DFT results

MACE-MPA-0 (machine-learned potential) run on cubic nickelous oxide, biaxially strained by +1.6% in the (110) plane (remark: not the ground state) finished: atomic volume = 9.8 Å³/atom [experiment: unstrained NiO (Fm-3m): volume 9.11 Å³/atom (diffraction)]
HSEsol run on TiSn2S4Se2 [#164] finished: computed smallest direct gap = 0.998 eV
DFT (PBE) run on ordered Ta0.25Nb0.75N [#25], +3% uniaxial deformation along [010], cell otherwise fixed finished: nearest-neighbor distance averaged over all atoms = 2.251 Å, shortest bond length from Ta to its first coordination sphere = 2.246 Å, distance from tantalum to the furthest atom in its first coordination sphere = 2.247 Å
DFT (PBE) run on ordered Hf0.5Zr0.5O2 [#7] finished: computed bandgap = 3.76 eV
DFT (PBEsol) run on B2 CaCd [#221] finished: atomic volume = 26.9 Å³/atom
SevenNet-0 (machine-learned potential) run on MnFeCoNi5 [#47] finished: formation energy from the elements = -0.03 eV atom⁻¹
PET-OMAD-S (machine-learned potential) run on WMo2N3 [#36], biaxially strained by +1.5% in the (001) plane finished: atomic volume = 10.0 Å³/atom
PBE+D3(BJ) run on InBAsSb [#160] finished: atomic volume = 20.9 Å³/atom
DFT (PBE) run on SrScCuS3 [#63], in the unit cell of SrLuCuS3 finished: directional harmonic mean hole mass ⟨1/m_h*⟩⁻¹ = 0.624 mₑ
DFT-LDA run on AgNbP2 [#166] finished: N(E) within ~0.2 eV of E_F = 0.368 states/eV per atom, average v_F = 3.571 10⁵ m/s
DFT (PBEsol) run on Ni3Te2 [P21/m], +0.5% biaxial strain in the (001) plane finished: atomic volume = 16.7 Å³/atom [experiment: unstrained Ni3Te2 (P21/m): volume 17.41 Å³/atom (diffraction)]
DFT-LDA run on t-tellurium, uniaxial strain ∥ [11-20]: +1.5% finished: elastic strain energy = 0.721 meV/atom, uniaxial stress σ (positive in tension) = 0.466 GPa